r2SCAN run on Ca2MnSbO6 in P-1 finished: theoretical VBM–CBM gap = 1.07 eV
HSE06 run on CaScO2Cl in C2/m finished: theoretical VBM–CBM gap = 6.46 eV
r2SCAN run on NaCl-type holmium monotelluride finished: theoretical density = 8.53 g/cm³, decomposition energy (negative if stable) = 42 meV per atom, density of states at the Fermi level = 0.54 per eV per atom
r2SCAN run on sodium hexachlorotitanate(III) in P21/c finished: largest site-resolved magnetic moment = 0.83 μB, saturation magnetic polarisation Js = 0.05 T, lowest energy among non-FM spin configurations, referenced to FM = 0.0 meV per magnetic atom
r2SCAN run on YNb4Fe8 in P6/mmm finished: volume per atom = 14.8 Å³ per atom
r2SCAN run on Na2MgSnS4 in P2/m finished: volume per atom = 20.3 Å³ per atom
r2SCAN run on MnB in Cmcm finished: theoretical density = 6.54 g/cm³, decomposition energy (negative if stable) = 11 meV per atom, cohesive energy Ec = 5.17 eV per atom, density of states at the Fermi level = 0.31 per eV per atom; vs experimental value: MnB (orthorhombic, Pnma): density 6.36 g/cm³ (theoretical density)
HSE06 run on CdHfTeO6 in R3 finished: theoretical minimum direct band gap = 4.14 eV
r2SCAN+U run on MnWO3F3 in P1 finished: largest site-resolved magnetic moment = 3.28 μB, saturation magnetic polarisation Js = 0.00 T, lowest energy among non-FM spin configurations, referenced to FM = -2.2 meV per magnetic atom
PBE run on LiLuSe2 in R-3m finished: theoretical density = 6.30 g/cm³, decomposition energy (negative if stable) = -49 meV per atom, cohesive energy Ec = 4.41 eV per atom
r2SCAN run on KZr2As2 in I4/mmm finished: volume per atom = 29.1 Å³ per atom
PBE run on silica in C2/c finished: volume per atom = 13.8 Å³ per atom; vs experimental value: volume 12.67 Å³/atom (298 K, diffraction)
r2SCAN run on Ba6MnHg2Ge in P4/nmm finished: heat of formation = -0.41 eV per atom
r2SCAN run on Li2S in P-62m finished: heat of formation = -1.44 eV per atom; vs experimental value: Li2S (Fm-3m): formation enthalpy -441 kJ/mol (298 K)
r2SCAN linear response, mean field run on CsMgFeS3 in Ama2 finished: Néel temperature in the mean-field approximation (linear response) = 1819 K
PBE run on Cs3GdCl6 in P21/c finished: heat of formation = -2.21 eV per atom
HSE06 run on SrHgO2 in R-3m finished: volume per atom = 20.4 Å³ per atom; vs experimental value: SrHgO2 (P3221): volume 20.14 Å³/atom (diffraction)
r2SCAN+U run on Cs2CoO3 in C2/m finished: lowest energy among non-FM spin configurations, referenced to FM = -289 meV per magnetic atom
r2SCAN run on NaBaP in P-62m finished: heat of formation = -0.98 eV per atom
r2SCAN+rVV10 run on BeGeF4 in P21 finished: volume per atom = 13.8 Å³ per atom
r2SCAN run on Bi2B3O6(PO4) in C2 finished: theoretical density = 5.52 g/cm³, decomposition energy (negative if stable) = 28 meV per atom, cohesive energy Ec = 5.63 eV per atom
PBE run on Hf2Pd2In in P4/mbm finished: heat of formation = -0.62 eV per atom
r2SCAN run on LiCdPO4 in Pna21 finished: heat of formation = -2.25 eV per atom
r2SCAN run on RbBa2Nb3O10 in Amm2 finished: heat of formation = -3.01 eV per atom
r2SCAN run on Hf2TiNi9 in R-3m finished: theoretical density = 10.59 g/cm³, decomposition energy (negative if stable) = 16 meV per atom, cohesive energy Ec = 5.41 eV per atom, density of states at the Fermi level = 0.27 per eV per atom
r2SCAN run on Ir2Zn2In in I4/mmm finished: net spin moment = 0.00 μ_B/atom
r2SCAN run on Mg3CoO4 in Pm-3m finished: largest site-resolved magnetic moment = 2.48 μB, lowest energy among non-FM spin configurations, referenced to FM = -152.2 meV per magnetic atom
r2SCAN+U run on MgVO3 in Cc finished: largest site-resolved magnetic moment = 0.77 μB, saturation magnetic polarisation Js = 0.24 T, lowest energy among non-FM spin configurations, referenced to FM = 7 meV per magnetic atom
PBE run on Be2TiN2 in P63/mmc finished: theoretical density = 4.08 g/cm³, decomposition energy (negative if stable) = 82 meV per atom, cohesive energy Ec = 5.80 eV per atom
PBE run on cubic perovskite cesium cadmium fluoride finished: net spin moment = 0.00 μ_B/atom
PBE run on stannite Cu2CdSnSe4 in I-42m finished: heat of formation = -0.37 eV per atom
r2SCAN+U run on MnTaF6 in P-1 finished: theoretical density = 4.91 g/cm³, decomposition energy (negative if stable) = 75 meV per atom